Simulation summary

gamma''-NbNi₃, -2% uniaxial strain along [001] / PET-OMat-S (machine-learned potential) / mean atomic volume: 12.3 Å³ per atom [measured: unstrained NbNi3 (I4/mmm): volume = 12.14 Å³/atom (diffraction)]